compound, space group, experimental value, theory, remark, formation energy [eV/atom]
Si2P2O, Cmc21, -, SevenNet-l3i5 (machine-learned potential), -, -0.76
Sc4SeTe5, R-3m, -, rev-vdW-DF2, -, -1.28
potassium metaniobate, "Amm2, orthorhombic", "formation enthalpy -1336 kJ/mol (orthorhombic perovskite, powder, 298 K, oxide melt solution calorimetry with thermochemical cycle)", PBEsol, -, -2.65
KCuZrS3, "Cmcm, orthorhombic", -, LDA, doubtful: it includes the strain energy of another functional's geometry, -1.41
Ge3Si3N8, Pm, -, PET-MAD-S 1.6 (machine-learned potential), -, -0.74
lead zirconate titanate 50/50, "P4/mmm, tetragonal", -, LDA, doubtful: it includes the strain energy of another functional's geometry, -2.66
NaLi6Sc, "R-3m, rhombohedral", -, PET-OMat-S (machine-learned potential), -, 0.14
AlBN2, "P-6m2, hexagonal", -, MACE-MPA-0 (machine-learned potential), doubtful: it includes the strain energy of another functional's geometry, -0.45
Zr2AgNi, "P4/mmm, tetragonal", -, r2SCAN, doubtful: it includes the strain energy of another functional's geometry, -0.14
Ba3Sc2O5F2, "I4/mmm, tetragonal", -, PBEsol, -, -3.44
ordered Ta0.5Nb0.5Ru, "P4/mmm, tetragonal", -, rev-vdW-DF2, doubtful: it includes the strain energy of another functional's geometry, -0.28
SrAl2HfO6, P4/mmm, -, PBE, -, -2.89